DFT results

- magnesium (0001) surface (No. 166), 13.0 Å film: PBE computed band gap Eg 0.00 eV [observed: bulk Mg (P63/mmc): band gap 0 eV (a metal, no gap)]
- ordered AlP0.2As0.6Sb0.2 (No. 8): LDA computed band gap Eg 0.88 eV
- rock salt lithium chloride: GW (G0W0 from PBE) computed band gap Eg 8.74 eV [observed: band gap 9.4 eV (rock salt, mostly low-temperature values)]
- ZrSnS4 (No. 12), 2D form, 2 layers: PBE+D3(BJ) computed band gap Eg 0.27 eV
- α-gallium oxide (0001) surface, 6.7 Å film: HSE06@PBE computed band gap Eg 4.87 eV [observed: bulk Ga2O3 (α, corundum, R-3c): band gap 5.1 eV]
- brannerite-type cadmium metavanadate (010) surface (No. 12), 7.1 Å film: HSEsol computed band gap Eg 3.60 eV
- SiO2 (P21), (100) surface, 4.3 Å film: r2SCAN+D3(BJ) computed band gap Eg 6.41 eV [observed: bulk SiO2 (phase not stated): band gap 9.0 eV (300 K)]
- ordered In0.75Ga0.25Te (100) surface (No. 121), 12.3 Å film: PBE (remark: doubtful: the gap is so narrow that the bands may be crossed or inverted) computed band gap Eg 0.05 eV
- Sn3PbGe4Si4 (No. 1): PBE computed band gap Eg 0.00 eV
- In3P2As (11-20) surface (No. 156), 4.2 Å film: LDA computed band gap Eg 1.57 eV
- platinum disulfide (No. 164), 2D form, 3 layers: PBE+D3(BJ) computed band gap Eg 0.59 eV [observed: PtS2 (1T layered, P-3m1): band gap 1.03 eV (few layers, film, 3.8 nm, 77 K, STS)]
- 2H-lead iodide (No. 164): r2SCAN+rVV10 computed band gap Eg 2.53 eV [observed: band gap 2.32 eV (298 K, direct)]
- PTaC2 (No. 160): PBEsol computed band gap Eg 0.00 eV
- anti-PbCl2-type cesium selenide: PBEsol computed band gap Eg 1.96 eV
- magnesium sulfide (10-10) surface (No. 186), 6.9 Å film: PBE0@PBE computed band gap Eg 4.81 eV
- Li4SO (No. 123): GW (G0W0 from PBE) computed band gap Eg 4.68 eV
- ordered ZrSnS0.5Se3.5 (No. 8), 2D form, 2 layers: LDA computed band gap Eg 0.00 eV
- zinc blende cadmium sulfide (110) surface (No. 216), 6.2 Å film: PBEsol computed band gap Eg 1.75 eV [observed: bulk CdS (sphalerite, F-43m): band gap 2.42 eV (298 K)]
- wurtzite cadmium selenide (10-10) surface, 3.7 Å film: PBEsol computed band gap Eg 1.72 eV [observed: bulk CdSe (P63mc): band gap 1.7 eV (300 K)]
- ordered Al0.5Ga0.5Sb (No. 115): LAK computed band gap Eg 0.79 eV
- SnPtS2Se2 (No. 6), 2D form, 2 layers: HSE06 computed band gap Eg 1.54 eV
- ordered Hf0.5Zr0.5O2 (No. 7): HSE03 computed band gap Eg 5.33 eV
- AlIn2Ga3P6 (Cm): HSE06@PBE computed band gap Eg 2.09 eV
- cesium strontium iodide (No. 1): GW (G0W0 from LDA) computed band gap Eg 5.39 eV